Calculated properties

We ran HSE on a two-dimensional structure of Sn3HfTe4S4 and found that its computed band gap is 0.00 eV.

We ran HSE06@PBE on the (100) facet of potassium magnesium antimonide (KMgSb) (P4/nmm) (film 9.7 angstroms in thickness) and found that its computed band gap is 1.51 eV.

When Cd2ZnS2Se (Cm) is calculated with HSE06@PBE, the computed band gap is 2.06 eV.

We ran PBE0@PBE on the (11-20) surface of CdHgS2 (R3m) (4.2 Å film) and found that its computed band gap is 3.18 eV.

When 4H-tin(IV) sulfide (P63mc) is calculated with HSE06@PBE, the computed band gap is 1.91 eV. As measured, it has a band gap of 2.22 eV (4-layer polytype, optical absorption).

When the (10-10) surface of wurtzite CdTe (P63mc) (4.0 Å film) is calculated with HSE06@PBE, the computed band gap is 2.47 eV. In experiments on CdTe (wurtzite, P63mc), the band gap is 1.53 eV (nanostructure, micro-photoluminescence).

We ran GGA-PBE on the (110) facet of niobium disulphide (P42/mnm) (film 8.5 angstroms in thickness) and found that its computed band gap is 0.00 eV. Experimentally, bulk NbS2 (phase not stated) has a band gap of 0 eV (a metal, no gap).

When the (100) facet of BiLiSeTe (Pmn21) (film 4.4 angstroms in thickness) is calculated with LDA, the computed band gap is 1.17 eV.